Calculated properties

| Crystal | Symmetry | System | measured | Theory | Remark | Result |
|---|---|---|---|---|---|---|
| MoWMn2Co4P4 | Pm | - | - | GGA-PBEsol | - | magnetic moment 0.52 μB/atom |
| ordered Ge1.5Si1.5N4 | R3, No. 146 | neutral Vac_{Ge} defect, 28-atom cell | - | GGA-PBEsol | doubtful | largest spin moment on one atom 0.269 μB |
| MoW2O9 | P-3m1 | - | - | GGA-PBE | doubtful: the cell and its end members may not have kept one structure | energy of mixing from WO3 and MoO3 in the Pm-3m structure 2.237 meV/atom |
| PtNi3 | P4/mmm | - | - | GGA-PBEsol | - | density of states within about 0.2 eV of the Fermi level 1.624 states/eV per atom; spin polarisation near the Fermi level -67.48 %; largest spin moment on one atom 0.748 μB |
| hcp Y | - | - | volume 33.18 Å³/atom (diffraction) | r²SCAN+rVV10 | - | volume 33.1 Å³/atom |
| GePb3C3Sn | Pmm2, No. 25 | - | - | DFT-LDA | - | formation energy 1.11 eV/atom |
| α-quartz GeO2 | P3121 | (0001) surface, 7.7 Å film | bulk GeO2 (hexagonal, quartz type, P3121): band gap 6.6 eV | PBE+D3(BJ) | - | calculated smallest direct gap 2.729 eV |
| Cs2BrCl | Fm-3m | - | - | r²SCAN | - | shear modulus (Hill average) 9.37 GPa; Young's modulus (Hill average) 23.75 GPa; highest zone-centre vibration of the computed cell 99.96 cm⁻¹; energy of mixing from CsBr and CsCl in the Pm-3m structure 8.089 meV/atom; Poisson's ratio (Hill average) 0.267; longitudinal speed of sound in a polycrystal 2.664 km/s |